Calculated properties

β-SeCl₄ / revPBE+D3 / volume per atom: 27 Å3/atom [experiment: volume 27.18 Å³/atom (diffraction)]
antifluorite Na₂S / AM05 / volume per atom: 23 Å3/atom [experiment: volume 23.39 Å³/atom (diffraction)]
RbCu2VS4 [Ama2] / PBE+U / volume per atom: 24 Å3/atom [experiment: volume 22.71 Å³/atom (293 K, diffraction)]
tetragonal ZrSiS [P4/nmm] / BLYP / volume per atom: 18 Å3/atom [experiment: volume 16.95 Å³/atom (diffraction)]
spinel CuRh₂S₄ / rev-vdW-DF2 / volume per atom: 17 Å3/atom [experiment: volume 16.76 Å³/atom (diffraction)]
orthorhombic Al₂W₃O₁₂ / LDA / volume per atom: 15 Å3/atom
rhombohedral AsI₃ [R3̄] / RPBE (remark: it relaxed far from the starting structure) / volume per atom: 79 Å3/atom [experiment: volume 40.19 Å³/atom (diffraction)]
pseudowollastonite-type SrSiO₃ / LAK / volume per atom: 15 Å3/atom [experiment: volume 14.92 Å³/atom (293 K, diffraction)]
monoclinic CePO₄ [P2₁/c] / r²SCAN+D4 / volume per atom: 12 Å3/atom [experiment: volume 12.48 Å³/atom (diffraction)]
α-SnSe / HSE06 / volume per atom: 28 Å3/atom [experiment: SnSe (Fm-3m): volume 27.27 Å³/atom (diffraction)]
Co2SiO4 [Pnma] / optB86b-vdW / volume per atom: 10 Å3/atom [experiment: volume 10.51 Å³/atom (55 K, diffraction)]
body-centered cubic Ag₃PO₄ / r²SCAN0 / volume per atom: 14 Å3/atom [experiment: volume 13.68 Å³/atom (diffraction)]
tetragonal CsAg₅Te₃ [P4₂/mnm] / PBE+D3 / volume per atom: 26 Å3/atom [experiment: volume 27.51 Å³/atom (diffraction)]
monoclinic YCd₄O(BO₃)₃ [Cm] / HSE06 / volume per atom: 12 Å3/atom [experiment: volume 11.94 Å³/atom (293 K, diffraction)]
θ-CuAl2 [I4/mcm] / HSE06+D3 / volume per atom: 14 Å3/atom [experiment: volume 14.96 Å³/atom (diffraction)]
triclinic Fe₂B₂O₅ [P1̄] / HSEsol / volume per atom: 10 Å3/atom
fcc Au / r²SCAN+rVV10 / volume per atom: 17 Å3/atom [experiment: volume 16.96 Å³/atom (diffraction)]
γ-CuI [F4̄3m] / vdW-DF3-opt2 / volume per atom: 27 Å3/atom [experiment: volume 27.74 Å³/atom (diffraction)]
α-KYbW₂O₈ / vdW-DF3-opt2 / volume per atom: 13 Å3/atom
tetragonal SrC₂ / r²SCAN-L / volume per atom: 19 Å3/atom [experiment: volume 19.09 Å³/atom (diffraction)]
B1 AgBr / LAK / volume per atom: 26 Å3/atom [experiment: volume 24.04 Å³/atom (diffraction)]
rock-salt SrSe [Fm-3m] / PBEsol / volume per atom: 30 Å3/atom [experiment: volume 30.23 Å³/atom (diffraction)]
α-LaC₂ / HSE06 / volume per atom: 17 Å3/atom [experiment: volume 16.95 Å³/atom (diffraction)]
laurite (RuS₂) / AM05 / volume per atom: 14 Å3/atom [experiment: volume 14.72 Å³/atom (diffraction)]